Calculated properties

rVV10 run on WSSe (space group P-6m2), [1-100]–[0001] shear strain: +1.2% (remark: without LO-TO splitting) finished: highest zone-center phonon = 403 cm⁻¹; vs measured: WSSe (P3m1): highest zone-centre phonon = 422 cm⁻¹ (film, 1 layer, 10 K, Raman)
HSE06 hybrid DFT run on TaAg2Cu3 (space group P4mm) (remark: without LO-TO splitting) finished: highest zone-center phonon = 209 cm⁻¹
r2SCAN+D3(BJ) run on LiNaMoSe4 (space group I-4) (remark: doubtful: it relaxed to a cell whose proportions differ from the given one's by over 8%; without LO-TO splitting) finished: highest zone-center phonon = 353 cm⁻¹
DFT (PBEsol) run on KSnH (space group Ama2), under biaxial strain of -1% in the (001) plane (remark: without LO-TO splitting) finished: highest zone-center phonon = 1475 cm⁻¹
r2SCAN meta-GGA run on PbSnAs2 (space group I-42d) (remark: doubtful: it relaxed to a cell whose proportions differ from the given one's by over 8%; without LO-TO splitting) finished: highest zone-center phonon = 223 cm⁻¹
MACE-MPA-0 (machine-learned potential) run on LaZnSn2Si (space group I4mm) (remark: without LO-TO splitting) finished: highest zone-center phonon = 307 cm⁻¹
DFT (PBEsol) run on In4Pd4BiSb3 (space group P-43m) (remark: without LO-TO splitting) finished: highest zone-center phonon = 165 cm⁻¹
DFT (PBEsol) run on BaPdSnSi2 (space group I4mm), +3% shear strain between [001] and [110] (remark: without LO-TO splitting) finished: highest zone-center phonon = 280 cm⁻¹
rVV10 run on PtSSe (space group C2/m), -1.2% biaxial strain in the (100) plane (remark: without LO-TO splitting) finished: highest zone-center phonon = 313 cm⁻¹
HSE06 hybrid DFT run on ordered Al0.25Ga0.75P0.5As0.5 (space group P3m1), under 4 GPa pressure (remark: without LO-TO splitting) finished: highest zone-center phonon = 450 cm⁻¹
r2SCAN meta-GGA run on Cs2AgCl7 (space group I4/mmm), uniaxial strain ∥ [001]: +0.8% (remark: without LO-TO splitting) finished: highest zone-center phonon = 352 cm⁻¹
PET-MAD-S 1.6 (machine-learned potential) run on ordered Cd0.5Mg0.5S0.5Se0.5 (space group P-4m2) (remark: without LO-TO splitting) finished: highest zone-center phonon = 357 cm⁻¹
r2SCAN meta-GGA run on CoIn2Cu (space group P4/mmm) (remark: not the ground state; without LO-TO splitting) finished: highest zone-center phonon = 182 cm⁻¹
r2SCAN meta-GGA run on Sn3Pb5O12 (space group P1), under biaxial strain of +0.5% in the (001) plane (remark: without LO-TO splitting) finished: highest zone-center phonon = 621 cm⁻¹
DFT (PBEsol) run on BaBeSbH (space group P3m1) (remark: without LO-TO splitting) finished: highest zone-center phonon = 1472 cm⁻¹
SOGGA run on MgRuGa (space group Pmmm) (remark: without LO-TO splitting) finished: highest zone-center phonon = 326 cm⁻¹